Calculated properties

- trigonal InAl2PAs2 (P3m1, No. 156): PET-OMat-S (machine-learned potential) Tr(κL)/3 at room temperature 16.09 W/m-K, in-plane (⊥ c) lattice thermal conductivity at room temperature 19.09 W/m-K, κL,c(300 K) 10.11 W/m-K, average lattice thermal conductivity of the isotopically pure crystal at room temperature 16.10 W/m-K
- beta-cristobalite silicon(IV) oxide (I-42d, No. 122), (001) biaxial strain, ε = +1%: PET-OMAD-S+D3(BJ) (machine-learned potential) Tr(κL)/3 at room temperature 13.25 W/m-K, in-plane (⊥ c) lattice thermal conductivity at room temperature 14.00 W/m-K, κL,c(300 K) 11.77 W/m-K, average lattice thermal conductivity of the isotopically pure crystal at room temperature 13.28 W/m-K; vs measured: unstrained SiO2 (amorphous, fused silica): thermal conductivity = 1.4 W/(m K) (bulk); unstrained SiO2 (α-quartz, P3121): thermal conductivity = 6.8 W/(m K) (single crystal, in the basal plane, 273 K), thermal conductivity = 10.4 W/(m K) (single crystal, along c, 300 K)
- c-boron nitride: PET-OMat-S (machine-learned potential) Tr(κL)/3 at room temperature 739.3 W/m-K, average lattice thermal conductivity of the isotopically pure crystal at room temperature 1536 W/m-K; vs measured: thermal conductivity = 749 W/(m K) (cubic, 300 K)
- tetragonal ordered Mg0.5Zn0.5Te (P-4m2, No. 115), (001) biaxial strain, ε = +1%: PET-OMAD-S (machine-learned potential) Tr(κL)/3 at room temperature 10.42 W/m-K, in-plane (⊥ c) lattice thermal conductivity at room temperature 11.06 W/m-K, κL,c(300 K) 9.151 W/m-K, average lattice thermal conductivity of the isotopically pure crystal at room temperature 10.75 W/m-K
- trigonal ordered AlP0.5Sb0.5 (P3m1, No. 156), (0001) biaxial strain, ε = -1.5%: DFT (PBEsol) (remark: doubtful) Tr(κL)/3 at room temperature 20.83 W/m-K, in-plane (⊥ c) lattice thermal conductivity at room temperature 24.30 W/m-K, κL,c(300 K) 13.90 W/m-K, average lattice thermal conductivity of the isotopically pure crystal at room temperature 21.00 W/m-K
- trigonal BaMg2Sb2 (P-3m1, No. 164), (0001) biaxial strain, ε = -1.6%: PET-OMAD-S+D3(BJ) (machine-learned potential) Tr(κL)/3 at room temperature 6.893 W/m-K, in-plane (⊥ c) lattice thermal conductivity at room temperature 6.315 W/m-K, κL,c(300 K) 8.049 W/m-K, average lattice thermal conductivity of the isotopically pure crystal at room temperature 7.009 W/m-K
- B3 aluminum monophosphide, at 1.5 GPa: DFT (PBEsol) Tr(κL)/3 at room temperature 89.18 W/m-K, average lattice thermal conductivity of the isotopically pure crystal at room temperature 89.18 W/m-K; vs measured: AlP (sphalerite, F-43m) at ambient pressure: thermal conductivity = 92 W/(m K) (300 K)
- cubic boron monophosphide: PET-OMAD-S+D3(BJ) (machine-learned potential) Tr(κL)/3 at room temperature 475.9 W/m-K, average lattice thermal conductivity of the isotopically pure crystal at room temperature 529.9 W/m-K; vs measured: thermal conductivity = 490 W/(m K) (295 K, time-domain thermoreflectance)
- trigonal CaBe2As2 (P-3m1, No. 164): PET-MAD-S 1.6 (machine-learned potential) Tr(κL)/3 at room temperature 24.10 W/m-K, in-plane (⊥ c) lattice thermal conductivity at room temperature 28.15 W/m-K, κL,c(300 K) 16.02 W/m-K, average lattice thermal conductivity of the isotopically pure crystal at room temperature 24.45 W/m-K
- B4 magnesium selenide: PET-OMat-S (machine-learned potential) Tr(κL)/3 at room temperature 18.91 W/m-K, in-plane (⊥ c) lattice thermal conductivity at room temperature 18.06 W/m-K, κL,c(300 K) 20.61 W/m-K, average lattice thermal conductivity of the isotopically pure crystal at room temperature 20.34 W/m-K
- NaCl-type calcium monoselenide: PET-OMAD-S (machine-learned potential) Tr(κL)/3 at room temperature 14.69 W/m-K, average lattice thermal conductivity of the isotopically pure crystal at room temperature 15.83 W/m-K
- trigonal SrMg2Sb2 (P-3m1, No. 164), (0001) biaxial strain, ε = +1%: PET-OMat-S+D3(BJ) (machine-learned potential) Tr(κL)/3 at room temperature 6.468 W/m-K, in-plane (⊥ c) lattice thermal conductivity at room temperature 6.610 W/m-K, κL,c(300 K) 6.185 W/m-K, average lattice thermal conductivity of the isotopically pure crystal at room temperature 6.551 W/m-K
- hexagonal lanthanum(III) oxide: PET-MAD-S 1.6 (machine-learned potential) Tr(κL)/3 at room temperature 3.233 W/m-K, in-plane (⊥ c) lattice thermal conductivity at room temperature 3.441 W/m-K, κL,c(300 K) 2.818 W/m-K, average lattice thermal conductivity of the isotopically pure crystal at room temperature 3.234 W/m-K
- gallium monoarsenide (GaAs), under +0.75% shear between [110] and [001]: PET-MAD-S 1.6 (machine-learned potential) Tr(κL)/3 at room temperature 37.67 W/m-K, average lattice thermal conductivity of the isotopically pure crystal at room temperature 38.55 W/m-K; vs measured: unstrained GaAs (F-43m): thermal conductivity = 0.46 W/(cm K) (high resistivity)
- rhombohedral sodium indate (NaInO2) (R-3m, No. 166), +1% axial strain in the [0001] direction: PET-OMat-S (machine-learned potential) Tr(κL)/3 at room temperature 7.795 W/m-K, in-plane (⊥ c) lattice thermal conductivity at room temperature 10.09 W/m-K, κL,c(300 K) 3.216 W/m-K, average lattice thermal conductivity of the isotopically pure crystal at room temperature 7.802 W/m-K
- rhombohedral perovskite lanthanum aluminum oxide: PET-OMat-S (machine-learned potential) Tr(κL)/3 at room temperature 6.881 W/m-K, in-plane (⊥ c) lattice thermal conductivity at room temperature 6.211 W/m-K, κL,c(300 K) 8.222 W/m-K, average lattice thermal conductivity of the isotopically pure crystal at room temperature 6.887 W/m-K; vs measured: thermal conductivity = 9 W/(m K) (295 K), thermal conductivity = 0.32 W/(cm K) (single crystal, substrate at superconducting YBCO bolometer operating temperature)
- pyrite-type MgSe2: PET-OMAD-S (machine-learned potential) Tr(κL)/3 at room temperature 5.279 W/m-K, average lattice thermal conductivity of the isotopically pure crystal at room temperature 5.648 W/m-K
- BeZnSe2 (R3m), +1% biaxial strain in the (0001) plane: PET-OMAD-S (machine-learned potential) Tr(κL)/3 at room temperature 21.69 W/m-K, in-plane (⊥ c) lattice thermal conductivity at room temperature 23.47 W/m-K, κL,c(300 K) 18.12 W/m-K, average lattice thermal conductivity of the isotopically pure crystal at room temperature 23.79 W/m-K
- cubic barium lithium fluoride (LiBaF3) (Pm-3m, No. 221): PET-OMat-S (machine-learned potential) Tr(κL)/3 at room temperature 2.204 W/m-K, average lattice thermal conductivity of the isotopically pure crystal at room temperature 2.213 W/m-K
- marcasite FeS2 (Pnnm): PET-OMAD-S+D3(BJ) (machine-learned potential) Tr(κL)/3 at room temperature 73.31 W/m-K, average lattice thermal conductivity of the isotopically pure crystal at room temperature 78.50 W/m-K; vs measured: FeS2 (pyrite, Pa-3): thermal conductivity = 38.9 W/(m K) (single crystal, 295 K)
- trigonal Hf2N2S (P-3m1, No. 164), at 12 GPa: PET-OMAD-S (machine-learned potential) Tr(κL)/3 at room temperature 25.38 W/m-K, in-plane (⊥ c) lattice thermal conductivity at room temperature 30.85 W/m-K, κL,c(300 K) 14.44 W/m-K, average lattice thermal conductivity of the isotopically pure crystal at room temperature 25.93 W/m-K
- 3R-copper(I) aluminate, -0.75% axial strain in the [11-20] direction: PET-OMAD-S (machine-learned potential) Tr(κL)/3 at room temperature 48.75 W/m-K, in-plane (⊥ c) lattice thermal conductivity at room temperature 46.04 W/m-K, κL,c(300 K) 54.18 W/m-K, average lattice thermal conductivity of the isotopically pure crystal at room temperature 49.34 W/m-K; vs measured: unstrained CuAlO2 (delafossite, R-3m): thermal conductivity = 3.5 W/(m K) (298 K, bulk material)
- trigonal Sc2InN3 (P-3m1, No. 164): PET-MAD-S 1.6 (machine-learned potential) Tr(κL)/3 at room temperature 13.74 W/m-K, in-plane (⊥ c) lattice thermal conductivity at room temperature 14.54 W/m-K, κL,c(300 K) 12.13 W/m-K, average lattice thermal conductivity of the isotopically pure crystal at room temperature 13.76 W/m-K
- trigonal AlBPSb (P3m1, No. 156): PET-MAD-S 1.6 (machine-learned potential) (remark: doubtful) Tr(κL)/3 at room temperature 72.69 W/m-K, in-plane (⊥ c) lattice thermal conductivity at room temperature 84.70 W/m-K, κL,c(300 K) 48.68 W/m-K, average lattice thermal conductivity of the isotopically pure crystal at room temperature 75.17 W/m-K